MoIr₃ in P6₃/mmc, #194; GGA-PBEsol (remark: doubtful); near-Fermi-level density of states (DOS, window half-width ≈ 0.2 eV) 0.650 states/eV per atom
CsInCl₃ in R-3, #148; r2SCAN+D3(BJ)-ATM; static dielectric constant κ 12.1
Hf2TiS3Se3 in P3m1; r2SCAN+rVV10; c13 9.06 GPa; c33 37.60 GPa; c44 11.27 GPa; Poisson's ratio ν_H in the Hill approximation 0.216
Ti₂CoIr₂CuGa₂ in P-4m2, #115; HISS; theoretical band-gap energy 0.00 eV
seleninyl difluoride (SeOF₂) in P2₁/m, #11, at 4 gigapascals; PET-OMat-S+D3(BJ) (machine-learned potential); cell volume per atom 13.6 Å³ per atom; vs measured: SeOF2 (Pca21) at ambient pressure: volume = 16.44 Å³/atom (diffraction)
InGaB₂As₄ in Amm2, #38; DFT-LDA; cell volume per atom 18.6 Å³ per atom
ordered WSe₀.₂₅Te₁.₇₅ in Cm, #8, uniaxial [001] strain of -1.6%; r2SCAN+rVV10; cell volume per atom 24.8 Å³ per atom
FeC2N2S2 in C2/m, +0.75% uniaxial strain along [100]; r2SCAN+rVV10 (remark: not the ground state); cell volume per atom 16.5 Å³ per atom; vs measured: unstrained FeC2N2S2 (C2/m): volume = 16.92 Å³/atom (10 K, diffraction)